Simulation summary

[r2SCAN+rVV10] orthorhombic AgAl(CO3)(OH)2 [No. 74]: volume = 9.9 Å³ per atom
[r2SCAN+rVV10] orthorhombic AlAgS2 [No. 33]: volume = 21.0 Å³ per atom [experimental value: AlAgS2 (P3m1): volume = 18.14 Å³/atom (diffraction)]
[DFT (r2SCAN)] orthorhombic Ga4Zr14Sc2CsSi10Sb2 [No. 65]: volume = 19.8 Å³ per atom
[DFT (r2SCAN)] Co3Rh2Pd4 [C2/m]: volume = 13.7 Å³ per atom
[r2SCAN+rVV10] trigonal La2BaO4 [No. 156]: volume = 17.6 Å³ per atom
[DFT (r2SCAN)] monoclinic CdLaB5O10 [No. 14]: volume = 9.8 Å³ per atom
[r2SCAN+D4] tetragonal La7O8Te2 [No. 139]: volume = 23.1 Å³ per atom
[r2SCAN+rVV10] RbTcO3 [Pm-3m]: volume = 12.1 Å³ per atom
[r2SCAN+rVV10] rhombohedral Sc2Na5Sb3Se10 [No. 166], NSP calculation: volume = 24.2 Å³ per atom
[DFT (r2SCAN)] monoclinic AuAc2Rb3S4 [No. 14]: volume = 34.5 Å³ per atom
[r2SCAN+rVV10] tetragonal BiB2Se4 [No. 126]: volume = 22.2 Å³ per atom
[DFT (r2SCAN)] LaZrAs2 [R-3m]: volume = 24.3 Å³ per atom